Simulation summary

ZnBiRbTe3 [Cmcm, No. 63]
functional: QSGW with the vertex
band gap by QSGW with the vertex: 1.16 eV
least direct gap by QSGW with the vertex: 1.39 eV

GaHg2AgSe4 [I-42m, No. 121]
functional: QSGW with the vertex
band gap by QSGW with the vertex: 0.76 eV
least direct gap by QSGW with the vertex: 0.76 eV

SnCd2SiP4 [I-4, No. 82]
functional: QSGW with the vertex
band gap by QSGW with the vertex: 2.01 eV
least direct gap by QSGW with the vertex: 2.01 eV

Ga3LaCaOS6 [P21, No. 4]
functional: QSGW with the vertex
band gap by QSGW with the vertex: 4.79 eV
least direct gap by QSGW with the vertex: 4.79 eV

sulvanite-type TaCu3Se4 [P-43m, No. 215]
functional: QSGW with the vertex
band gap by QSGW with the vertex: 2.62 eV
least direct gap by QSGW with the vertex: 3.11 eV
lab value: band gap 2.43 eV (powder, optical absorption)

RhBiTe [P213, No. 198]
functional: QSGW with the vertex
band gap by QSGW with the vertex: 0.36 eV
least direct gap by QSGW with the vertex: 0.60 eV

zinc-blende CdTe
functional: QSGW with the vertex
band gap by QSGW with the vertex: 1.85 eV
least direct gap by QSGW with the vertex: 1.85 eV
lab value: band gap 1.5 eV (sphalerite, at Γ)

Cd3Mg2TeS4 [I-4m2, No. 119]
functional: QSGW with the vertex
band gap by QSGW with the vertex: 2.40 eV
least direct gap by QSGW with the vertex: 2.54 eV